Simulation summary

According to PBEsol, the BiPd₄Pt₄(100) surface [I4/mmm, no. 139] (thickness t = 4.2 Å) has a calculated band gap of 0.00 eV.
At the HSE12 level, the AlBaSrZn(112̄0) surface [R3m, no. 160] (thickness t = 4.5 Å) shows a calculated band gap of 0.00 eV.
At the PBEsol level, Br₄Cl₂Rb₃Tl₃ [Cm, no. 8] shows a calculated band gap of 2.94 eV.
At the HSE06 level, the V₂W(101̄0) surface [P6₃/mmc, no. 194] (thickness t = 12.7 Å) shows a calculated band gap of 0.00 eV.
At the HSEsol level, the Co₃FeNi₈(101̄0) surface [P3̄1m, no. 162] (thickness t = 3.7 Å) shows a calculated band gap of 0.00 eV.
At the HSE06 level, the (100) surface of Si2GeSn [Ama2] (8.0 Å film, hydrogen-capped) shows a calculated band gap of 1.59 eV.
At the HSE06 level, Mg2Sc2Ir4B [I4/mmm] shows a calculated band gap of 0.00 eV.
At the PBEsol level, the Ag₂S₆TeV₃(101̄0) surface [P6̄2m, no. 189] (thickness t = 9.4 Å) shows a calculated band gap of 0.00 eV.
At the HSE06 level, a (100)-oriented film of Sc₅Se₄Si (slab thickness ca. 9 Å, Miller indices {310} referred to the underlying cubic lattice) shows a calculated band gap of 0.00 eV.
According to HISS, the (110) surface of tetragonal GeP [I4mm] (10.0 Å film) has a calculated band gap of 0.00 eV. Experimentally, bulk GeP (C2/m) has a band gap of 0.9 eV.
According to HSE06, the (100) surface of RhCo [I41/amd] (5.4 Å film) has a calculated band gap of 0.00 eV.
According to r2SCAN+SOC, CuRu₄Ti₅ [P4/m, no. 83] has a calculated band gap of 0.00 eV.